tetragonal F4 Sn1 (space group I4/mmm), sheet, 4L | r²SCAN+D3(BJ) | electron affinity 6.93 eV
B1 HfN | GGA-PBE | lattice constant a 4.535 Å; vs experimental value: a = 4.526 Å (cubic)
trigonal Ge6 Si5 Sn1 (space group P3m1), In substitutional on Sn (In_{Sn}), sublattice concentration 1/4 | GGA-PBEsol | substitution energy 0.09 eV
(010)-oriented monoclinic Ge2 N4 Si1 surface (space group P21/m), 4.5 Å thick layer | DFT-LDA | ionization energy 6.26 eV
monoclinic Cr2 N5 Ti3 (space group C2/m) | GGA-PBEsol | net moment 0.38 μB/atom
CuPt-ordered InP0.5As0.5, neutral As on the P site (As_{P}), vs. pure elements, 28 atoms/cell | r²SCAN+rVV10 (remark: doubtful: it includes the strain energy of another functional's geometry) | defect formation energy -0.06 eV
rhombohedral As1 Ge1 P1 Zn1 (space group R3m) | DFT-LDA | density of states within about 0.2 eV of the Fermi level 0.087 states/eV per atom
Nb2WMoS8 (space group Pmm2), Se substituting for S (next to 1 Nb and 2 W), 1 in 16 | PBE+D3(BJ) | substitution energy 0.51 eV
(100)-oriented tetragonal Pb1 S2 surface (space group I4/mcm), 6.1 Å thick layer | GGA-PBEsol (remark: doubtful: the gap is so narrow that the bands may be crossed or inverted) | computed smallest direct gap 0.222 eV
hexagonal Co3 Si1 (space group P63/mmc) | GGA-PBEsol | density of states within about 0.2 eV of the Fermi level 1.107 states/eV per atom
hexagonal Br1 Cl2 Na3 (space group P-6m2) | GGA-PBE | hole mass (harmonic mean over directions) 1.152 m_e | shear modulus (Hill average) 8.65 GPa | Young's modulus (Hill average) 22.95 GPa | elastic constant C11 37.99 GPa | elastic constant C12 15.35 GPa
(110)-oriented cubic AlSb surface, 8.7 Å thick layer | HSE | electron affinity 3.98 eV; vs experimental value: electron affinity 3.65 eV (single crystal, (110) face, photoelectric threshold minus gap)
orthorhombic ordered TiSi0.75Ge0.25 (space group Cmmm) | GGA-PBE | density of states within about 0.4 eV of the Fermi level 0.645 states/eV per atom
(001)-oriented orthorhombic Hf1 Mo2 Si6 surface (space group C222), 6.5 Å thick layer | r²SCAN | computed band gap 0.00 eV
CdSiAs2, (11-20) film, about 8 Å thick (on the ordered crystal's own axes), with Bi for the outermost As | GGA-PBE | ionization energy 4.39 eV
(100)-oriented ε-Ag3Sn surface (space group Pmmn), 9.6 Å thick layer | DFT-LDA | work function 4.85 eV
(110)-oriented cubic Be1 Co1 Ge1 Ni1 surface (space group F-43m), 3.9 Å thick layer | GGA-PBEsol | density of states within about 0.2 eV of the Fermi level 0.588 states/eV per atom | largest spin moment on one atom 0.000 μB
orthorhombic C3 Nb1 Ta2 (space group Immm) | PET-MAD-S 1.6 (machine-learned potential) | lowest optical phonon at the zone centre (negative if imaginary) 60.08 cm⁻¹
rhombohedral Li1 Na1 Nb1 O6 Ta1 (space group R3) | HSE06@PBE | computed band gap 5.11 eV
monoclinic Co1 Ni1 Pd1 Ru1 Si8 (space group Cm) | GGA-PBEsol | volume 14.0 Å³/atom
Ba2PdO3 (space group Immm), (010) surface, 4.1 Å film | r²SCAN+rVV10 | electron affinity 2.13 eV
(110)-oriented tetragonal Te8 W1 Zr1 surface (space group P422), 13.7 Å thick layer | GGA-PBEsol | mean distance to the nearest neighbour 2.803 Å | distance between the film's outermost nuclei 13.22 Å | shortest distance between two atoms 2.717 Å
claudetite (As2O3) (space group P21/c), sheet, 1L nanosheet | r²SCAN+rVV10 | electron affinity 1.71 eV
ordered Mo0.5W0.5S2, sheet | GGA-PBEsol | ionization energy 5.86 eV
hexagonal ordered Ta0.5Nb0.5C (space group P-6m2) | PET-OMat-S (machine-learned potential) (remark: without LO-TO splitting) | top optical phonon 660 cm-1
Zn2PBr (space group R3m) | PBE+D2 (remark: doubtful: it includes the strain energy of another functional's geometry) | energy of formation -0.43 eV/atom
Hf1 Si2, (001) film, approximately 9 Å thick, with Ta on the outermost Hf sites | GGA-PBEsol | density of states within about 0.2 eV of the Fermi level 0.350 states/eV per atom
(010)-oriented orthorhombic In3 P2 Sb1 surface (space group Imm2), 12.9 Å thick layer | GGA-PBEsol | ionization energy 4.61 eV
(11-20)-oriented beta-NaS surface, 11.3 Å thick layer | DFT-LDA (remark: doubtful: it includes the strain energy of another functional's geometry) | surface energy 0.52 J/m2
(110)-oriented chalcopyrite CuInSe2 surface (space group I-42d), 8.2 Å thick layer | PBE+D3 | ionization energy 4.99 eV; vs experimental value: CuInSe2 (I-42d): ionisation energy 5.65 eV (single crystal, (011) face, photoelectron spectroscopy)
rhombohedral Bi2 Ge1 Te4 (space group R-3m) | DFT-LDA | energy of formation -0.19 eV/atom; vs experimental value: formation enthalpy -114 kJ/mol
InW (space group Pm-3m) | r²SCAN | density of states within about 0.4 eV of the Fermi level 0.892 states/eV per atom | energy of mixing from W and In in the Im-3m structure 965.2 meV/atom